ZnO (space group F-43m), Ru substituting for Zn, 1 in 16
functional: DFT-r2SCAN
remark: doubtful: the moment doesn't fit the electron count, so bands are partly filled on this k-mesh
total magnetic moment per cell: 4.406 Bohr magnetons
maximum site-projected spin moment: 2.866 Bohr magnetons

ordered Hf0.5Ti0.5SSe (space group C2/m)
functional: rev-vdW-DF2
density of states N(E) averaged over approximately E_F ± 0.4 eV: 0.345 states/eV per atom

In1 La1 Te3 Zn1 (space group P2_1/m)
functional: DFT-PBEsol
frequency of the lowest Γ-point optical mode (negative values denote imaginary frequencies): 28.07 cm-1

ordered LaPSe0.5S0.5 (space group Pnma)
functional: DFT-r2SCAN
ΔH_f: -1.83 eV/atom

ceria (CeO2) (space group Fm-3m), (111) surface, 12.5 Å film
functional: r²SCAN+SOC
surface energy: 0.86 J/m²
experimental value: CeO2 (Fm-3m): mean surface energy 0.86 J/m² (surface enthalpy, hydrated surface, averaged over facets, calorimetry on nanoparticles)

ordered SnSe1.5Te0.5 (space group Pm)
functional: rVV10
remark: doubtful: it relaxed to a cell whose proportions differ from the given one's by over 8%
calculated E_g: 0.00 eV

Cd2 Cu1 Ga1 Te4 (space group I-42m)
functional: DFT-r2SCAN
hole eff. mass (directional harmonic avg.): 0.186 m0

(100)-oriented Co3 Cs1 O6 surface (space group C2/m), 9.4 Å thick film
functional: DFT-HSE06
valence band maximum below the vacuum level: 6.92 eV

Ca2 Pd1 Pt1 Sn4 (space group Amm2), neutral platinum vacancy, periodic cell with 32 atoms
functional: HISS
density of states N(E) averaged over approximately E_F ± 0.4 eV: 0.289 states/eV per atom

(11-20)-oriented Se1 Zn1 surface (space group R3m), 9.9 Å thick film
functional: HSEsol
calculated E_g: 2.83 eV
experimental value: bulk Se1 Zn1 (phase not stated): band gap 2.82 eV (direct, low temperature)

(110)-oriented As4 Ni1 Pd1 Sr2 surface (space group Amm2), 7.8 Å thick film
functional: DFT-r2SCAN
surface energy: 0.76 J/m²

Hf2 Se2 Te4 Zr1 (space group P3m1), neutral antisite selenium on the zirconium sublattice, periodic cell with 36 atoms
functional: r²SCAN+D3(BJ)
density of states N(E) averaged over approximately E_F ± 0.4 eV: 0.168 states/eV per atom

Au2 Se4 Sn1 Sr1 (space group I222)
functional: DFT-PBEsol
calculated E_g: 0.41 eV

Rb2ZnGe (space group Cmcm)
functional: DFT-PBEsol
calculated largest E_g near the Fermi energy: 0.395 eV
calculated highest occupied to lowest unoccupied eigenvalue gap: 0.395 eV

F6 K1 Na1 Ti1 (space group P312), neutral potassium self-interstitial, pure-element reservoirs, 27-atom supercell
functional: DFT (LDA)
remark: doubtful: it includes the strain energy of another functional's geometry
E_f: -1.58 eV

Fe5 Si3 (space group P6_3/mcm)
functional: PBEsol+DMFT
highest long-lived on-site d-electron moment in the paramagnetic (PM) phase: 1.060 Bohr magnetons
maximum short-time (τ = 0) d-shell moment: 1.990 Bohr magnetons

Cd3 Hg1 Te6 Zn2 (space group P1), substitutional chlorine on the tellurium site (site 6 of 6), on 1 of 18 sublattice sites
functional: DFT-HSE06
calculated largest E_g near the Fermi energy: 1.266 eV
calculated highest occupied to lowest unoccupied eigenvalue gap: 0.000 eV

Al1 N1 (space group F-43m)
functional: PET-OMat-S (machine-learned potential)
volume per atom: 10.7 Å³ per atom
experimental value: Al1 N1 (P63mc): volume 10.43 Å³/atom (diffraction)

Nb1 Se1 Si1 (space group P4/nmm), 2D sheet, thickness of 3 layers
functional: DFT (LDA)
density of states N(E) averaged over approximately E_F ± 0.2 eV: 0.445 states/eV per atom

(11-20)-oriented Lu1 O2 Sc1 surface (space group R-3m), 6.9 Å thick film
functional: DFT (LDA)
remark: doubtful: it includes the strain energy of another functional's geometry
surface energy: 1.23 J/m²

KNaZnSe2 (space group C2/c), (001) surface, 5.4 Å film
functional: r²SCAN+D3(BJ)
surface energy: 0.38 J/m²

Co1 Fe6, film with its surfaces parallel to the (11-20) planes, ≈10-Å-thick layer, film plane {321} in the underlying cubic frame, outermost Fe exchanged for Ru
functional: DFT-r2SCAN
density of states N(E) averaged over approximately E_F ± 0.2 eV: 0.604 states/eV per atom
degree of spin polarisation around E_F: -33.84 %
maximum site-projected spin moment: 3.071 Bohr magnetons

Hg3 S2 Se4 Zn3 (space group P3m1), neutral antisite mercury on the zinc sublattice (site 3 of 3), periodic cell with 48 atoms
functional: DFT-PBEsol
calculated highest occupied to lowest unoccupied eigenvalue gap: 0.000 eV

Mo2 S8 Ta1 V1 (space group P-6m2), neutral sulfur vacancy (site 4 of 4), periodic cell with 36 atoms
functional: r²SCAN+D3(BJ)
remark: doubtful: the cells may be in different spin or electronic states, so their differences needn't come from the stated change
density of states N(E) averaged over approximately E_F ± 0.4 eV: 0.283 states/eV per atom
degree of spin polarisation around E_F: 15.75 %
total magnetic moment per cell: 4.979 Bohr magnetons